Computed values

Q: What does PBEsol give for K3TaNb2O9 (P4mm) (+4.5% shear strain between [110] and [001]) (remark: doubtful: the cells may differ in a second way, such as a distortion that only some of them made, so their differences needn't come from the stated change)?
A: The hole effective mass (harmonic mean over directions) is 1.652 m0 and the E_strain is 5.966 meV/atom.

Task: estimate the HSE06@PBE result for K₅AuPSb (#186).
Answer: calculated minimum direct band gap 1.421 eV

Task: estimate the PBE+D3(BJ) result for selenium monosulfide (SeS) (#1) (P1 order with 33% unlike pairs) (remark: doubtful).
Answer: lattice parameter a 4.123 Å

Q: What does LDA give for Co2PtSi6 (Immm) (-2.25% biaxial strain in the (100) plane)?
A: The average volume per atom is 13.1 Å^3/atom.

Q: What does PBEsol give for Pt₂Hg₂O₇ (#227) (remark: doubtful: the average over energy may be far from the value at the Fermi level itself, and can even change the other way)?
A: The density of electronic states g(E) within roughly 0.4 eV on either side of the Fermi level is 0.493 states/eV per atom.

Task: estimate the TPSS result for YbPbSe₂ (#166) (remark: doubtful: it includes the strain energy of another functional's geometry).
Answer: formation energy -1.38 eV atom⁻¹

When IrSn (P63/mmc) is measured, a = 3.99, c = 5.57 Å (NiAs type (B8)).
Q: What does PBEsol give for NiAs-type IrSn (P63/mmc)?
A: The mass density is 13.44 g/cm3, the mean nearest-neighbour distance is 2.691 Å, the lattice parameter a is 3.982 Å, the lattice parameter c is 5.595 Å and the mean distance between the iridium site and the 8 closest atoms is 2.718 Å.

Task: estimate the PBEsol result for Ta (Im-3m) (+1.5% biaxial strain in the (001) plane, other dimensions held).
Answer: mean nearest-neighbour distance 2.872 Å, shortest Ta nearest-neighbour distance 2.872 Å and largest Ta–ligand distance in the first coordination shell 2.872 Å

Task: estimate the LDA result for an isolated sheet of Nb₂Mo₂S₅Se₃ (+1% biaxial strain in its plane).
Answer: density of electronic states g(E) within roughly 0.2 eV on either side of the Fermi level 0.550 states/eV per atom

Q: What does PBE+D3 give for SnSi₅C₆ (#156) (+2.25% biaxial strain in the (0001) plane, other dimensions held)?
A: The hole effective mass (harmonic mean over directions) is 0.629 m0.

Task: estimate the MACE-MPA-0 (machine-learned potential) result for an isolated sheet of HfSTe (remark: without LO-TO splitting).
Answer: top zone-centre optical mode 264 cm^-1

Task: estimate the PET-OMat-S (machine-learned potential) result for FeCo₃ (#221).
Answer: lowest zone-center optical phonon frequency (negative if imaginary) 189.9 cm^-1

As measured, RbMnSb (P4/nmm) has an ordered moment of 4.22 μB (powder, for Mn, 9.9 K, neutron diffraction).
Q: What does PBE0 give for RbMnSb (#129)?
A: The calculated minimum direct band gap is 2.401 eV and the maximum local spin moment is 4.306 μB.

In the lab, unstrained SrSe (Fm-3m) shows a static permittivity of 8.5.
Task: estimate the LDA result for rock-salt strontium monoselenide (#225) (+3% biaxial strain in the (001) plane).
Answer: static k value 12.7

Q: What does PBE+D3(BJ) give for W₄SSe₇ (#8) (+1.5% uniaxial strain along [100])?
A: The average volume per atom is 19.8 Å^3/atom.

Q: What does LDA give for Hf₂Zr₃O₁₀ (#166) (at 6 GPa)?
A: The average volume per atom is 10.3 Å^3/atom.